Simulation summary

r2SCAN+U fit to orders, Monte Carlo run on KFeO2 [P212121], transition: Néel finished: Néel temperature TN from a fit to the energies of magnetic orderings = 810 K [measured: KFeO2 (Pbca): Néel temperature 983 K]
r2SCAN fit to orders, Monte Carlo run on VPS3 [Cmc21], transition: Néel finished: Néel temperature TN from a fit to the energies of magnetic orderings = 364 K
r2SCAN+U+rVV10 fit to orders, Monte Carlo run on Tl4Fe3Cl12 [I4/mmm] finished: Néel temperature TN from a fit to the energies of magnetic orderings = 383 K
r2SCAN+U fit to orders, Monte Carlo run on TiRuO4 [I41/a], transition: Néel finished: Néel temperature TN from a fit to the energies of magnetic orderings = 273 K
r2SCAN+U fit to orders, Monte Carlo run on RbFeO2 [I-42d] finished: Néel temperature TN from a fit to the energies of magnetic orderings = 810 K
r2SCAN+U+rVV10 fit to orders, Monte Carlo run on Tl2NiMnCl6 [P4/mmm] finished: Néel temperature TN from a fit to the energies of magnetic orderings = 248 K
r2SCAN+U fit to orders, Monte Carlo run on MgMn2(BO3)2 [P21212], transition: Néel finished: Néel temperature TN from a fit to the energies of magnetic orderings = 27 K
r2SCAN+U fit to orders, Monte Carlo run on Cr2NCl3 [P21/m] finished: Néel temperature TN from a fit to the energies of magnetic orderings = 103 K
r2SCAN+U fit to orders, Monte Carlo run on epsilon-FeO(OH), transition: Néel finished: Néel temperature TN from a fit to the energies of magnetic orderings = 490 K [measured: FeO(OH) (Pnma): Néel temperature 393 K (by SQUID magnetometry, on several aligned single crystals)]
r2SCAN+U fit to orders, Monte Carlo run on MnF [I4/mmm], transition: Néel finished: Néel temperature TN from a fit to the energies of magnetic orderings = 115 K
r2SCAN+rVV10 fit to orders, Monte Carlo run on Li3FeSe2I2 [P-4m2], transition: Néel finished: Néel temperature TN from a fit to the energies of magnetic orderings = 452 K
r2SCAN+U fit to orders, Monte Carlo run on NiTcO3 [R-3], transition: Néel finished: Néel temperature TN from a fit to the energies of magnetic orderings = 553 K
r2SCAN+U fit to orders, Monte Carlo run on NaMo2F7 [Fm-3m], transition: Néel finished: Néel temperature TN from a fit to the energies of magnetic orderings = 272 K
r2SCAN+U fit to orders, Monte Carlo run on CsFeF4 [P4/mmm] finished: Néel temperature TN from a fit to the energies of magnetic orderings = 203 K [measured: CsFeF4 (α): Néel temperature 160.3 K (Mössbauer)]
r2SCAN+U fit to orders, Monte Carlo run on Sr3Fe2SiO8 [Pmc21], transition: Néel finished: Néel temperature TN from a fit to the energies of magnetic orderings = 516 K
r2SCAN+U fit to orders, Monte Carlo run on rock-salt MnO [Fm-3m] finished: Néel temperature TN from a fit to the energies of magnetic orderings = 94 K [measured: Néel temperature 116 K (rock-salt, neutron diffraction)]
r2SCAN+U fit to orders, Monte Carlo run on NiFe3O5F [P21] finished: Néel temperature TN from a fit to the energies of magnetic orderings = 650 K
r2SCAN+U fit to orders, Monte Carlo run on LiFe2F6 [P42nm] finished: Néel temperature TN from a fit to the energies of magnetic orderings = 97 K [measured: Néel temperature 105 K (by neutron diffraction, on a powder)]
r2SCAN+rVV10 fit to orders, Monte Carlo run on Sr2Mn3P3F [P4/nmm], transition: Néel finished: Néel temperature TN from a fit to the energies of magnetic orderings = 861 K
r2SCAN fit to orders, Monte Carlo run on FeVO4 [I41md], transition: Néel finished: Néel temperature TN from a fit to the energies of magnetic orderings = 207 K [measured: FeVO4 (P-1): Néel temperature 22 K (Mössbauer)]
r2SCAN+U+rVV10 fit to orders, Monte Carlo run on TlCoCl3 [Pnma], transition: Néel finished: Néel temperature TN from a fit to the energies of magnetic orderings = 207 K [measured: TlCoCl3 (Pbca): Néel temperature 29.5 K (from magnetisation measurements)]
r2SCAN+U+rVV10 fit to orders, Monte Carlo run on Rb2NiCrCl6 [I4/mmm], transition: Néel finished: Néel temperature TN from a fit to the energies of magnetic orderings = 185 K
r2SCAN+rVV10 fit to orders, Monte Carlo run on CsOsCl6 [R-3], transition: Néel finished: Néel temperature TN from a fit to the energies of magnetic orderings = 87 K
r2SCAN fit to orders, Monte Carlo run on K2OsTaO6 [Fm-3m], transition: Néel finished: Néel temperature TN from a fit to the energies of magnetic orderings = 150 K